First-principles data

Within rev-vdW-DF2, TiMoSSe3 in #156 (fixed TaMoSSe3 cell) is found to have an average nearest-neighbour interatomic distance of 2.511 Å and an average nearest-neighbor distance at the 6-coordinate Ti site of 2.542 Å.

Within vdW-DF-cx, Ru in #194 is found to have a wavenumber of the lowest-lying optical phonon at the Brillouin zone centre (negative if imaginary) of 110.2 cm⁻¹.

RuFe3N in C2 was studied in GGA-PBE, where its density of states within about 0.2 eV of the Fermi energy equals 0.892 states/eV per atom, its electron spin polarization in an energy window around EF equals -28.69 % and its max. atomic spin moment ms equals 2.306 μB.

Experimentally, unstrained NaF (Fm-3m) has a band gap of 11.5 eV. Within GGA-PBEsol, rock-salt NaF in #225 (-0.75% biaxial strain parallel to (111)) is found to have a computed lowest direct bandgap of 6.259 eV.

ordered Ga0.5Al0.5P in #160 was studied in GGA-PBE, where its volume equals 21.1 A^3/atom.

Within rVV10, ordered MoSSe0.5Te0.5 in #156 is found to have a volume of 21.1 A^3/atom.

Sc3Al2BN6 in #8 was studied in GGA-PBEsol, where its volume equals 11.9 A^3/atom.

CrSe2O6 in #14 was studied in GGA-PBE, where its formation energy equals -1.12 eV/atom.

Within LDA (VWN), ordered WS0.5Se1.5 in #164 (P-3m1 configuration, 5% heteroatomic pairs) (remark: doubtful: it includes the strain energy of another functional's geometry) is found to have a relative energy vs. P3m1 ordering of 1.146 meV atom⁻¹.

As measured, ZrO2 (Fm-3m) has a band gap of 5.7 eV (cubic). Within optB88-vdW, c-ZrO2 is found to have a computed band-gap energy of 3.39 eV.

When Ti (P63/mmc) is measured, the volume is 17.64 Å³/atom (diffraction). omega-Ti was studied in PET-OMat-S (machine-learned potential), where its volume equals 17.1 A^3/atom.

MnLi in #221 was studied in LDA (remark: not the ground state), where its density of states within about 0.2 eV of the Fermi energy equals 1.047 states/eV per atom, its mean Fermi speed equals 2.274 10⁵ m/s, its electron spin polarization in an energy window around EF equals -74.67 % and its max. atomic spin moment ms equals 3.336 μB.

Within r²SCAN, ZrMoCN in P-3m1 is found to have a density of states within about 0.2 eV of the Fermi energy of 0.551 states/eV per atom.

When SiC (P63mc) is measured, the electron mass is 0.36 m_e (4H, 300 K). 4H-SiC in P63mc was studied in LDA (VWN), where its average electron effective mass equals 0.36 m₀.

Within GFN1-xTB (tight binding), a two-dimensional crystal of WSe2 (-0.5% in-plane biaxial strain) is found to have a wavenumber of the lowest-lying optical phonon at the Brillouin zone centre (negative if imaginary) of 181.4 cm⁻¹.

ordered Ge0.5Si0.5O2 in #65 (+1% biaxial strain parallel to (100)) was studied in GGA-PBEsol, where its wavenumber of the lowest-lying optical phonon at the Brillouin zone centre (negative if imaginary) equals 186.4 cm⁻¹ and its direction-averaged optical dielectric constant equals 3.954.

Within GGA-PBEsol, MnFe2Ni9 in P4/mmm (+1% biaxial strain in the (001) plane) is found to have a density of states within about 0.4 eV of the Fermi energy of 0.852 states/eV per atom, an electron spin polarization in an energy window around EF of -35.10 %, a max. atomic spin moment ms of 3.238 μB, a strain energy of 1.727 meV atom⁻¹ and a mean in-plane stress σ∥ (positive = tensile) of 2.567 GPa.

Within optB88-vdW, Ta2Nb2V3N7 in #12 (+2.4% biaxial strain parallel to (001)) is found to have a density of states within about 0.4 eV of the Fermi energy of 0.591 states/eV per atom.

Within GGA-PBE, HgGaS2Cl in #10 is found to have a formation energy of -0.32 eV/atom.

MnRuPtPd in Pmmm (on the lattice of MnFePtPd) was studied in GGA-PBE (remark: doubtful), where its average nearest-neighbour interatomic distance equals 2.698 Å and its average nearest-neighbor distance at the 12-coordinate Ru site equals 2.738 Å.

Within GGA-PBEsol, RuB2 in #70 (remark: doubtful: it includes the strain energy of another functional's geometry) is found to have a formation energy of -0.16 eV/atom.

ordered AlP0.5As0.5 in #156 (-2% biaxial strain parallel to (0001)) was studied in CHGNet 0.3.0 (machine-learned potential), where its volume equals 21.7 A^3/atom.

Within HSE, Ba3HfTi2O9 in #123 (sheared by +6.75% between the [100] and [001] axes) is found to have a computed lowest direct bandgap of 3.006 eV.

W6Cr7 in #166 (+1.5% biaxial strain parallel to (0001)) was studied in GGA-PBEsol (remark: doubtful: the average over energy may be far from the value at the Fermi level itself, and can even change the other way), where its density of states within about 0.4 eV of the Fermi energy equals 1.098 states/eV per atom.